formula & symmetry & system & functional & remark & result & measured \\
\hline
cubic AlN & F4̄3m, no. 216 & under 3 GPa pressure & LDA & - & calculated Eg 3.3 eV & AlN (zincblende, F-43m) at ambient pressure: band gap = 5.4 eV (298 K) \\
cubic WCoBa₂O₆ & Fm3̄m, no. 225 & - & PBEsol & - & density ρ 7.895 g/cm3; ⟨dNN⟩ 2.131 Å; cell length a 8.021 Å; average Co-site bond length (6 nearest neighbors) 2.073 Å & a = 8.106 Å (cubic double perovskite, rock-salt ordered, 300 K, neutron powder diffraction) \\
K4BeAsP & R3m & - & HSE06 & - & calculated Eg 1.6 eV & - \\
monoclinic Al₂Si₂S₅O & Cm, no. 8 & - & DD-r²SCANH & - & calculated smallest direct gap 3.706 eV & - \\
monoclinic In₃Cd₂ZnTa & C2/m, no. 12 & - & r2SCAN & - & density of states N(E) averaged over approximately EF ± 0.2 eV 0.244 states/eV per atom & - \\
monoclinic GaSbO₄ & C2/m, no. 12 & - & r2SCAN & doubtful & hole effective mass (harmonic mean over directions) 6.243 m_e & - \\
rhombohedral HfPbS₃ & R3c, no. 161 & - & r2SCAN & - & calculated smallest direct gap 1.685 eV & - \\
monoclinic ordered Mg₀.₂₅Hg₀.₂₅Zn₀.₅Te₀.₂₅Se₀.₇₅ & Cc, no. 9 & - & PBEsol & - & calculated Eg 0.7 eV & - \\